Within hybrid DFT (HSE06), TiSn3S4Se4 (Cm, #8) is found to have a calculated smallest direct gap of 0.866 eV.
FeCo3 (Cmmm, #65) (+2.25% uniaxial strain along [001], other dimensions held) was studied in BLYP, where its density of states within about 0.2 eV of the Fermi level equals 1.103 states/eV per atom, its mean Fermi velocity equals 2.883 10⁵ m/s, its spin polarisation near the Fermi level equals -72.77 %, its largest spin moment on one atom equals 2.596 μB, its energy relative to the unstrained cell equals 4.520 meV/atom and its uniaxial stress, positive in tension equals 5.367 GPa.
A freestanding sheet of Al5InTe3Se3 (+4% biaxial strain in its plane) was studied in DFT (PBEsol), where its hole mass (harmonic mean over directions) equals 1.965 m_e, its energy relative to the unstrained cell equals 24.07 meV/atom and its mean in-plane stress, positive in tension equals 2.665 N/m.
Cd2HfSnO6 (P4/m, #83) was studied in DFT (PBE), where its hole mass (harmonic mean over directions) equals 1.706 m_e.
Within DFT (PBEsol), ordered Hf0.25Zr0.75O2 (Pmm2, #25) (remark: doubtful: it includes the strain energy of another functional's geometry) is found to have an energy relative to the Immm order of 0.054 meV/atom.
YTe (F-43m) was studied in DFT (PBE), where its calculated band gap equals 0.00 eV. In the lab, YTe (Fm-3m) shows a band gap of 0 eV (a metal, no gap).
Within DFT (r2SCAN), sodium iron trifluoride (NaFeF3) (Cmcm, #63) is found to have a net moment of 0.00 μB per atom.
Sc2RuFeO6 (Pmm2) was studied in DFT (r2SCAN) (remark: doubtful), where its density of states within about 0.2 eV of the Fermi level equals 0.336 states/eV per atom, its spin polarisation near the Fermi level equals -71.04 % and its largest spin moment on one atom equals 3.720 μB.
Sn2GeSiO8 (Pm, #6) (+0.75% biaxial strain in the (001) plane) was studied in DFT (LDA), where its hole mass (harmonic mean over directions) equals 1.486 m_e.
A sheet of LaTe2I2 (on the lattice of HfTe2I2) was studied in DFT (LDA), where its ionization potential equals 5.60 eV.
NaSn2As2 (R-3m) (at 1 GPa) was studied in DFT (PBE), where its volume equals 26.3 Å³ per atom. As measured, NaSn2As2 (R-3m) at ambient pressure has a volume of 25.55 Å³/atom (diffraction).
B4PAs2Sb (Pmm2, #25) was studied in DFT (PBE) (remark: without LO-TO splitting), where its top optical phonon equals 738 cm⁻¹.
Pb2ZrHfO6 (P4/mmm, #123) (at 9 GPa) was studied in DFT (PBE), where its calculated band gap equals 2.47 eV.
PbSb2O6-type SrSb2O6 (P-31m) was studied in DFT (PBEsol), where its density equals 5.452 g/cm³, its mean distance to the nearest neighbour equals 2.058 Å, its lattice constant a equals 5.286 Å, its lattice constant c equals 5.376 Å and its mean distance from the Sb site to its 6 nearest neighbours equals 1.998 Å. When it is measured, a = 5.272, c = 5.366 Å (294 K, diffraction).
Within MACE-MPA-0 (machine-learned potential), TiTaSi4 (F222, #22) (-1.6% uniaxial strain along [100]) is found to have a volume of 14.2 Å³ per atom.
In2Ga2SSe3 (P3m1) (-2% biaxial strain in the (0001) plane) was studied in HSE06@PBE, where its calculated band gap equals 1.76 eV.
SnGe13 (Cm, #8) (-1% biaxial strain in the (010) plane) was studied in DFT (PBE), where its volume equals 24.4 Å³ per atom.
InGa3Al3As7 (Cm, #8) (on the lattice of InGa3Al3P7) was studied in HSE06@PBE, where its calculated band gap equals 1.75 eV.
Within PBE+D3, monoclinic disilver carbonate (+3.6% shear strain between [100] and [010]) (remark: doubtful) is found to have a hole mass (harmonic mean over directions) of 1.145 m_e.
HfZr3 (P63/mmc) (+0.8% biaxial strain in the (0001) plane) was studied in PET-OMAD-S (machine-learned potential), where its volume equals 22.5 Å³ per atom.
BiAlO3 (R3m, #160) (+1% biaxial strain in the (0001) plane) was studied in DFT (PBEsol), where its volume equals 11.3 Å³ per atom.
HfW2TiO8 (Pmmm, #47) (-0.8% biaxial strain in the (010) plane) was studied in PET-OMat-S (machine-learned potential) (remark: doubtful: it relaxed to a cell whose proportions differ from the given one's by over 8%), where its energy relative to the unstrained cell equals 2.641 meV/atom and its mean in-plane stress, positive in tension equals -4.561 GPa.
SrAl2HfO6 (R32, #155) was studied in DFT (LDA) (remark: doubtful: it includes the strain energy of another functional's geometry), where its energy of formation equals -3.38 eV per atom.
Within AM05, Cs4LiAgV2O8 (Cm) is found to have a calculated smallest direct gap of 3.213 eV.